Computed values

Ni4AuN (space group C2/c, no. 15)
functional: r²SCAN
wavelength (dip in reflectance): 390 nm
reflectance (dip in reflectance): 46 %

MnCu4In (space group P63mc)
functional: r²SCAN
elastic constant (C11): 191 GPa
elastic constant (C12): 95.5 GPa
elastic constant (C13): 87.1 GPa
elastic constant (C33): 220 GPa
elastic constant (C44): 39.1 GPa

NbAl (space group P4/mmm, no. 123)
functional: r²SCAN
electrons per atom (filled shells, Nb 4d): 4.4
band centre from the Fermi level (filled shells, Nb 4d): -2.37 eV
electrons per atom (filled shells, Al 3p): 2.1
band centre from the Fermi level (filled shells, Al 3p): -3.46 eV

Nb2Cu2GeSi (space group P4mm, no. 99)
functional: r²SCAN
plasma frequency: 2.44 eV
rms Fermi velocity: 4.42 ×10⁵ m/s
resistivity times mean free path: 38.7 ×10⁻¹⁶ Ω m²

RbEuSiS4 (space group P2_12_12_1, no. 19)
functional: r2SCAN+rVV10
log moment slope with log volume: 0.09
hydrostatic bulk modulus: 24.2 GPa

MnPSe3 (space group C2/m, no. 12)
functional: r2SCAN+rVV10
largest spin moment within a sphere: 4.38 μB
experiment: MnPSe3 (R-3): ordered moment 3.6 μB (for Mn, 1.5 K, neutron powder diffraction)

Ti2NiIr (space group Fm-3m, no. 225)
functional: r²SCAN
nearest neighbours (Ti–Ir): 2.64 Å
nearest neighbours (Ti–Ni): 2.64 Å

Sc2IrPd3Si4 (space group P-4m2, no. 115)
functional: r²SCAN
volume: 15.9 Å³ per atom

Ca4ZrTi3Ge4O20 (space group P-1, no. 2)
functional: r²SCAN
electrons per atom (filled shells, Ge 4p): 1.0
band centre from the valence band top (filled shells, Ge 4p): -4.00 eV
electrons per atom (filled shells, O 2p): 5.0
band centre from the valence band top (filled shells, O 2p): -2.14 eV

SrY2CrN4 (space group Cmcm)
functional: r²SCAN
elastic constant (C11): 268 GPa
elastic constant (C12): 70.7 GPa
elastic constant (C13): 74.0 GPa
elastic constant (C22): 248 GPa
elastic constant (C23): 74.1 GPa
elastic constant (C33): 270 GPa

RbPd2F5 (space group Imma, no. 74)
functional: HSE
calculated least direct gap: 2.58 eV

CeAgPb (space group P6_3mc, no. 186)
functional: r²SCAN
states at the Fermi level: 0.040 per eV per atom